Calculated properties

* (100) TiTaGe$_{2}$Si$_{2}$ surface [C2], film 6.4 angstroms in thickness: PET-OMAD-S (machine-learned potential) surface energy per unit area 1.9 J m⁻²
* VNbO$_{4}$ [F222]: DFT (PBEsol) magnetic moment per atom 0.3 μ_B/atom
* MoSSe [P-3m1], atomically thin sheet, thickness of 3 layers: rVV10 (remark: doubtful) EA 4.0 eV
* (110) chalcopyrite zinc germanium arsenide surface, film 7.9 angstroms in thickness: MACE-MPA-0 (machine-learned potential) surface energy per unit area 0.5 J m⁻²
* anti-rutile dititanium nitride: DFT (PBE) calculated energy gap 0.0 eV
* (110) face-centered cubic thorium surface, film 7.0 angstroms in thickness: r²SCAN+SOC E$_{vac}$ − E$_{F}$ 3.2 eV [observed: Th (Fm-3m): work function = 3.38 eV (thermionic)]
* (11-20) SnSi$_{3}$ surface [P3m1], 4.1-Å-thick slab passivated with hydrogen: SevenNet-0 (machine-learned potential) surface energy referenced to the bulk and molecular H$_{2}$ 0.049 J m⁻²
* InGaSe$_{2}$ [P-3m1], iron substitutional on gallium, biaxial ε$_{∥}$ = -1.2% on (0001), 12.5% Fe: PBE+D3(BJ) (remark: doubtful) net spin magnetic moment per cell 3 Bohr magnetons, maximum local spin moment 2.783 Bohr magnetons
* (001) C49-titanium disilicide surface, film 7.2 angstroms in thickness: DFT (PBE) (remark: doubtful) electronic density of states near the Fermi level (within about 0.2 eV) 0.456 states/eV per atom
* MoReS4 [Cm], sheet, 1 layer: optB86b-vdW (remark: doubtful: it includes the strain energy of another functional's geometry) ΔE$_{f}$ -0.7 eV atom⁻¹
* PtTe [R-3m], neutral Te vacancy, 28-atom cell, Te-rich: PET-OMat-S (machine-learned potential) ΔE$_{f}$ 2.0 eV
* tin monoxide [Pmn2$_{1}$], atomically thin sheet, 1L: optB88-vdW cleavage energy E$_{cl}$ 0.4 J m⁻²
* MgZn2O3 [P-3m1], neutral Mg-on-Zn antisite, under +3% of biaxial strain in the (0001) plane ({111} on the underlying cubic axes), 24-atom cell: DFT (PBEsol) mean radial displacement of the defect's first coordination shell (positive outward) -0.016 angstrom, maximum atomic displacement in the host lattice 0.027 angstrom
* Ga$_{4}$AlP$_{4}$As [Cm], neutral arsenic antisite on the phosphorus site (site 1 of 4), 30-atom simulation cell, with respect to the elemental phases: DFT (PBEsol) ΔE$_{f}$ 0.2 eV
* TaSi$_{3}$C$_{4}$ [P3m1]: SevenNet-0 (machine-learned potential) volume per atom 11 Å3/atom
* Sc$_{3}$InN$_{4}$ [Fmmm], oxygen substitutional on nitrogen (site 2 of 3), 1 in every 16 substituted: SevenNet-l3i5 (machine-learned potential) substitution energy E$_{sub}$ -2.8 eV
* (010) PdPTe surface [Cm], film 9.1 angstroms in thickness: DFT (PBEsol) electronic density of states near the Fermi level (within about 0.2 eV) 0.441 states/eV per atom
* CdSb$_{4}$ [P2$_{1}$/c]: DFT (PBE) a-axis length 6.223 angstrom, b 6.027 angstrom, c-axis lattice parameter 9.052 angstrom, crystallographic density D$_{x}$ 5.864 g cm⁻³, ⟨d$_{NN}$⟩ 2.877 angstrom, angle between the a and c axes of the conventional cell 90.60 °
* (11-20) Ga$_{3}$AlN$_{4}$ surface [P3m1], film 4.7 angstroms in thickness: HSE06@PBE calculated direct gap E$_{g}$,dir 2.674 eV [observed: Ga3AlN4 (alloy, P63mc): band gap = 3.95 eV (film, 106 nm, 300 K, spectroscopic ellipsometry)]
* (100) sodium bismuth sulfide surface [Fdd2], film 8.1 angstroms in thickness: HSE03 calculated energy gap 2.3 eV [observed: NaBiS2 (alloy, Fm-3m): band gap = 1.4 eV (nanostructure, optical absorption)]
* TaNbAl$_{6}$ [P4/mmm], neutral aluminum antisite on the tantalum site, 32-atom host supercell: DFT (PBE) electronic density of states near the Fermi level (within about 0.4 eV) 0.280 states/eV per atom
* ScNbN$_{2}$O [Cmmm]: r2SCAN meta-GGA a-axis length 5.490 angstrom, b 10.61 angstrom, c-axis lattice parameter 5.613 angstrom, crystallographic density D$_{x}$ 3.695 g cm⁻³, ⟨d$_{NN}$⟩ 1.950 angstrom, average bond length from Nb to its 5 closest atoms 2.009 angstrom
* tungsten mononitride, thin film exposing the (10-10) face, ≈8-Å-thick layer: r2SCAN meta-GGA electronic density of states near the Fermi level (within about 0.2 eV) 0.469 states/eV per atom
* In$_{2}$AsSb [R-3m]: DFT (PBE) volume per atom 26 Å3/atom
* HfTiN$_{2}$ [P4/mmm], neutral hafnium vacancy, 32-atom simulation cell, with respect to the elemental phases: PET-MAD-S 1.6 (machine-learned potential) ΔE$_{f}$ 2.8 eV
* niobium nitride, thin film exposing the (10-10) face, ≈8-Å-thick layer: DFT (PBEsol) E$_{vac}$ − E$_{F}$ 3.7 eV
* ZrTa$_{4}$C$_{5}$ [Immm]: DFT (PBE) electronic density of states near the Fermi level (within about 0.2 eV) 0.279 states/eV per atom
* TaPtS$_{3}$Se, atomically thin sheet: r2SCAN meta-GGA calculated energy gap 0.0 eV
* Hf$_{2}$ZrS$_{4}$Se$_{2}$ [C2/m], atomically thin sheet, thickness of 2 layers: HSE06@PBE calculated energy gap 1.7 eV
* In6Ga2Se6TeS, sheet: optB86b-vdW (remark: doubtful) ionisation energy 5.9 eV
* gallium selenide, neutral gallium vacancy (site 1 of 3) in a sheet, 36-atom supercell, Ga-rich conditions: DFT (PBE) (remark: doubtful: it includes the strain energy of another functional's geometry) ΔE$_{f}$ 2.3 eV
* SrCa$_{3}$Mg$_{8}$ [P3m1]: DFT (PBE) (remark: doubtful: it includes the strain energy of another functional's geometry) ΔE$_{f}$ -0.1 eV atom⁻¹